First-principles data

According to PBE+D3(BJ), ordered WSe1.75S0.25 (Cm, no. 8) (-1% isotropic strain within the (001) plane) has a length of lattice vector a of 25.81 angstrom, a b of 3.232 angstrom, a lattice constant c of 5.665 angstrom, a D_calc of 9.496 g/cc, a nearest-neighbor distance averaged over all atoms of 2.499 angstrom and a minimum first-shell coordination distance d_min of S of 2.411 angstrom.
According to r²SCAN, Ruddlesden-Popper Sr2SnO4 (I4/mmm, no. 139) (ε_biax = +1.6% in the (110) plane, all other strains zero) (remark: doubtful) has a direction-averaged hole mass m_h (harmonic mean) of 1.437 m_e and an energy relative to the unstrained structure of 6.420 meV atom⁻¹.
According to PBEsol, Ge7C (R3, no. 146) has a density of states within about 0.2 eV of the Fermi energy of 0.207 states/eV per atom.
At the PBEsol level, CdHgS2 (P3m1) shows a mean atomic volume of 25.1 A^3/atom.
According to PET-OMAD-S (machine-learned potential), ordered Zr0.5Ti0.5C (P4/mmm, no. 123) has a mean atomic volume of 11.4 A^3/atom.
At the vdW-DF-cx level, layered LiCoO2 (+1% uniaxial deformation along [0001]) shows a lowest optical phonon frequency at Γ (imaginary shown as negative) of 288.5 cm^-1.
According to rVV10, SbB5N6 (P-6m2, no. 187) has a ΔH_f of 0.70 eV per atom.
According to MACE-MPA-0+D3(BJ) (machine-learned potential), YInO3 (R32) has a ΔH_f of -2.75 eV per atom.
At the LDA level, ordered Hf0.75Zr0.25O2 (Pmm2, no. 25) (with the lattice vectors of Hf3TiO8) shows an electron effective mass m* of 1.16 m_e.
When HfO2 (P21/c) at ambient pressure is measured, the highest zone-centre phonon is 773 cm⁻¹ (Raman scattering). At the r²SCAN level, tetragonal HfO2 (at 2 gigapascals) (remark: without LO-TO splitting) shows a highest-frequency Γ mode without LO–TO splitting of 682 cm^-1.
According to PBE, chalcopyrite CuAlS2 (I-42d) has a ΔH_f of -0.87 eV per atom.
At the revTPSS level, LiAgSe (P4/nmm, no. 129) (-1% isotropic strain within the (001) plane) shows a computed band-gap energy of 0.65 eV.
At the r2SCAN+rVV10 level, ordered Hf0.5Zr0.5Cl3 (P312, no. 149) (at 6 gigapascals) shows a density of states within about 0.2 eV of the Fermi energy of 0.667 states/eV per atom.
At the revPBE level, NaTl-type LiAl (+0.75% isotropic strain within the (001) plane) shows a mean atomic volume of 16.5 A^3/atom.
According to r²SCAN, In3As2Sb (P2/m, no. 10) has a length of lattice vector a of 7.065 angstrom, a b of 4.128 angstrom, a lattice constant c of 10.22 angstrom, a D_calc of 6.864 g/cc, a nearest-neighbor distance averaged over all atoms of 2.863 angstrom and a ∠(a, c) of the conventional cell of 90.42 °.
According to HSE06@PBE, marcasite-type RuTe2 (Pnnm) (+3.6% uniaxial strain along [100], other dimensions held) has a computed direct band gap of 1.499 eV.